At the r2SCAN+D3(BJ)-ATM level, a vanadium substitutional on titanium (5-fold site) in Ti$_{3}$SiO$_{8}$ (space group Cm, #8) (1/9 substitution) (remark: doubtful) shows a calculated largest eigenvalue gap in the neighborhood of the Fermi level of 1.689 eV.
At the HSE06 level, N substituting for O (site 3 of 3) in Lu2Ge2O7 (space group C2/m) (1 in 21) shows a calculated largest eigenvalue gap in the neighborhood of the Fermi level of 3.053 eV, a calculated energy separation between the highest filled and lowest empty states of 3.053 eV, a cell spin magnetic moment of 1 μ_B and a max. atomic spin moment m$_{s}$ of 0.656 μ_B.
According to r2SCANh, Ga substituting for Sb in SnSb2Te4 (space group R-3m) (1 in 8) (remark: doubtful) has a calculated largest eigenvalue gap in the neighborhood of the Fermi level of 0.295 eV.
At the PBEsol level, a palladium substitutional on zinc (Pd$_{Zn}$) in zinc-blende ZnS (1/16 substitution) shows a calculated largest eigenvalue gap in the neighborhood of the Fermi level of 1.315 eV and a calculated energy separation between the highest filled and lowest empty states of 0.000 eV. As measured, undoped ZnS (β, zincblende, F-43m) has a band gap of 3.84 eV.
According to TASK, a phosphorus substitutional on nitrogen (P$_{N}$) (site 3 of 4) in Y$_{6}$ScInN$_{8}$ (space group P2/m, #10) (1/16 substitution) has a calculated largest eigenvalue gap in the neighborhood of the Fermi level of 1.376 eV and a calculated energy separation between the highest filled and lowest empty states of 1.376 eV.
According to HSE06, a neutral interstitial hydrogen atom (H$_{i}$) in Cd$_{2}$Hg$_{2}$STe$_{3}$ (space group Pmm2, #25) (32 atoms/cell) has a calculated largest eigenvalue gap in the neighborhood of the Fermi level of 0.601 eV and a calculated energy separation between the highest filled and lowest empty states of 0.000 eV.
According to evGW@r2SCAN, a neutral yttrium-on-scandium antisite (Y$_{Sc}$) (site 2 of 2) in YScN$_{2}$ (space group C2/m, #12) (32 atoms/cell) has a calculated largest eigenvalue gap in the neighborhood of the Fermi level of 0.616 eV and a calculated energy separation between the highest filled and lowest empty states of 0.616 eV.
According to HSE06, cobalt phosphosulfide (space group Pmn2$_{1}$, #31) has a calculated largest eigenvalue gap in the neighborhood of the Fermi level of 1.137 eV and a calculated energy separation between the highest filled and lowest empty states of 1.137 eV. When CoPS (pyrite-type derivative, tetragonal) is measured, the band gap is 0.4 eV (298 K).
At the DSH level, Ba$_{6}$PtS$_{5}$ (space group C2/m, #12) shows a calculated largest eigenvalue gap in the neighborhood of the Fermi level of 3.918 eV and a calculated energy separation between the highest filled and lowest empty states of 3.918 eV.
According to r2SCAN, a sulfur substitutional on oxygen (S$_{O}$) (site 2 of 2) in orthorhombic perovskite scandium aluminate (1/24 substitution) has a calculated largest eigenvalue gap in the neighborhood of the Fermi level of 4.489 eV and a calculated energy separation between the highest filled and lowest empty states of 4.489 eV.
At the DD-r2SCANH level, demicheleite-(Cl) (BiSCl) (space group Pnma) shows a calculated largest eigenvalue gap in the neighborhood of the Fermi level of 2.837 eV and a calculated energy separation between the highest filled and lowest empty states of 2.837 eV. Measurements on it find a band gap of 1.89 eV (experimental value quoted from Springer Materials).
At the HSE06 level, a neutral gallium-on-indium antisite (Ga$_{In}$) (site 2 of 5) in In$_{5}$Ga$_{3}$P$_{6}$As$_{2}$ (space group Pm, #6) (32 atoms/cell) shows a calculated largest eigenvalue gap in the neighborhood of the Fermi level of 0.963 eV and a calculated energy separation between the highest filled and lowest empty states of 0.963 eV.
At the HSE06 level, Cd substituting for Si (site 3 of 7) in 21R-SiC (space group R3m) (4.76% Cd) shows a calculated largest eigenvalue gap in the neighborhood of the Fermi level of 1.372 eV, a calculated energy separation between the highest filled and lowest empty states of 0.095 eV, a cell spin magnetic moment of 2 μ_B and a max. atomic spin moment m$_{s}$ of 0.259 μ_B. Experimentally, undoped SiC (21R, R3m) has a band gap of 2.86 eV (exciton energy gap, at 4.2 or 6 K).
According to ωB97X, a gallium substitutional on zirconium (Ga$_{Zr}$) in Hf$_{2}$Zr$_{2}$VS$_{10}$ (space group C2/m, #12) (1/4 substitution) has a calculated largest eigenvalue gap in the neighborhood of the Fermi level of 6.311 eV, a calculated energy separation between the highest filled and lowest empty states of 6.311 eV, a cell spin magnetic moment of 1 μ_B and a max. atomic spin moment m$_{s}$ of 1.106 μ_B.
According to r2SCANh, an antimony substitutional on bismuth (Sb$_{Bi}$) in BaCuBiTe$_{3}$ (space group P-1, #2) (1/6 substitution) has a calculated largest eigenvalue gap in the neighborhood of the Fermi level of 1.222 eV and a calculated energy separation between the highest filled and lowest empty states of 1.222 eV.
According to r2SCAN, Rh substituting for Mg in MgO (space group Fm-3m) (1 in 27) has a calculated largest eigenvalue gap in the neighborhood of the Fermi level of 1.187 eV and a calculated energy separation between the highest filled and lowest empty states of 1.060 eV. As measured, undoped MgO (magnesia, Fm-3m) has a band gap of 7.8 eV.
At the r2SCAN level, As substituting for S in α-SnS (space group Pnma) (1 in 16) shows a calculated largest eigenvalue gap in the neighborhood of the Fermi level of 0.837 eV and a calculated energy separation between the highest filled and lowest empty states of 0.000 eV. As measured, undoped SnS (orthorhombic, Pnma) has a band gap of 1.08 eV.
According to EV93, a chlorine substitutional on sulfur (Cl$_{S}$) (site 1 of 5) in CdZn$_{5}$S$_{5}$Se (space group Cm, #8) (1/15 substitution) has a calculated largest eigenvalue gap in the neighborhood of the Fermi level of 1.645 eV and a calculated energy separation between the highest filled and lowest empty states of 0.000 eV.
At the LDA level, an aluminum substitutional on germanium (Al$_{Ge}$) in InGeO$_{3}$ (space group P-31m, #162) (1/6 substitution) (remark: doubtful: the moment doesn't fit the electron count, so bands are partly filled on this k-mesh) shows a calculated largest eigenvalue gap in the neighborhood of the Fermi level of 0.782 eV and a calculated energy separation between the highest filled and lowest empty states of 0.000 eV.
According to HSE06, a neutral Se interstitial in Sr3SeTe2 (space group P-3m1) (24-atom cell) has a calculated largest eigenvalue gap in the neighborhood of the Fermi level of 2.553 eV and a calculated energy separation between the highest filled and lowest empty states of 2.553 eV.
At the HISS level, Lu substituting for Mo in scheelite-type CaMoO4 (space group I41/a) (25% Lu) (remark: doubtful) shows a calculated largest eigenvalue gap in the neighborhood of the Fermi level of 1.703 eV. In the lab, undoped CaMoO4 (I41/a) shows a band gap of 4.76 eV (single crystal, optical absorption edge).
At the BEEF-vdW level, a neutral gadolinium-on-aluminum antisite (Gd$_{Al}$) in gadolinium aluminate (space group R-3c, #167) (40 atoms/cell) shows a calculated largest eigenvalue gap in the neighborhood of the Fermi level of 2.398 eV and a calculated energy separation between the highest filled and lowest empty states of 2.398 eV. In experiments on undoped GdAlO3 (Pnma), the optical gap is 7.08 eV (host exciton energy).
According to LDA, CsRb$_{2}$Ag$_{3}$As$_{2}$ (space group R-3m, #166) has a calculated largest eigenvalue gap in the neighborhood of the Fermi level of 1.241 eV and a calculated energy separation between the highest filled and lowest empty states of 1.241 eV.
According to PBEsol, a copper substitutional on selenium (Cu$_{Se}$) (site 1 of 2) in rhombohedral indium monoselenide (1/14 substitution) has a calculated largest eigenvalue gap in the neighborhood of the Fermi level of 0.459 eV and a calculated energy separation between the highest filled and lowest empty states of 0.000 eV. Experimentally, undoped InSe (R3m) has a band gap of 1.35 eV (at an unstated temperature, from exciton peaks in transmission).